First-principles data

Ta$_6$WMo in No. 139, (110) in-plane biaxial strain of +0.5% by PET-OMAD-S (machine-learned potential) => average volume per atom 17.1 Å³ per atom
Zr2Ru6C in Fm-3m by mBEEF => D(E) averaged from about 0.2 eV below to about 0.2 eV above E$_F$ 0.717 states/eV per atom
Ba3Ge4 in Immm, at 1.5 GPa by r²SCAN => lattice constant a 4.237 Å, b 5.016 Å, lattice parameter c 19.41 Å, D$_{calc}$ 5.654 g/cm^3, average nearest-neighbour interatomic distance 2.925 Å, minimum first-shell distance around Ge 2.544 Å
Cd$_5$Cu in No. 123 by GGA-PBEsol (remark: doubtful: the k-mesh, or the interpolation on it, may be too coarse) => D(E) averaged from about 0.2 eV below to about 0.2 eV above E$_F$ 0.368 states/eV per atom
Zr$_5$NbC$_5$ in No. 12, uniaxial ε_[001] = +1.5%, ε$_⊥$ = 0 by HSE => D(E) averaged from about 0.4 eV below to about 0.4 eV above E$_F$ 0.259 states/eV per atom, E$_{strain}$ 4.013 meV/atom, σ$_{uniaxial}$ (tensile > 0) 6.186 GPa
Ce$_2$GaAl$_4$Si in No. 38 by GGA-PBEsol => elastic Debye temperature θ$_D$ 386.7 K
C$_4$H$_{10}$N$_2$O$_4$ in No. 56, (010) in-plane biaxial strain of -2% by r2SCAN+D3(BJ) => average volume per atom 8.1 Å³ per atom; vs measured: unstrained C4H10N2O4 (Pccn): volume 8.60 Å³/atom (293 K, diffraction)
TiCoBi in F-43m by GW (G0W0 from PBE) => theoretical minimum direct energy gap 1.914 eV
Nb$_6$AlSnC$_2$ in No. 225 by r²SCAN => D$_{calc}$ 7.491 g/cm^3, average nearest-neighbour interatomic distance 2.339 Å, lattice constant a 8.639 Å, average Nb-site bond length (2 nearest neighbors) 2.160 Å
ZnTaNi$_2$ in No. 123 by optB86b-vdW => theoretical VBM–CBM gap 0.00 eV
dimagnesium tricarbide in No. 12 by GGA-PBEsol => theoretical minimum direct energy gap 2.392 eV
RbAgBr$_3$ in No. 87, +3% uniaxial strain parallel to [100] by r²SCAN => theoretical VBM–CBM gap 0.00 eV
Li2SnGeS4 in Cm, -0.5% biaxial strain in the (100) plane by LAK => E$_{strain}$ 0.310 meV/atom, average in-plane stress (tensile positive) -0.422 GPa
MnPt$_2$Al in No. 65 by PBEsol+SOC (remark: not the ground state) => D(E) averaged from about 0.2 eV below to about 0.2 eV above E$_F$ 0.458 states/eV per atom, largest local spin magnetic moment μ$_{spin}$ 3.591 μ_B, maximum absolute local orbital moment 0.046 μ_B
orthorhombic perovskite monostrontium ruthenate by GGA-PBEsol => ΔH$_f$ -1.88 eV per atom
MnPtRh2 in P4/mmm, at 2.5 GPa by GGA-PBEsol => average volume per atom 13.4 Å³ per atom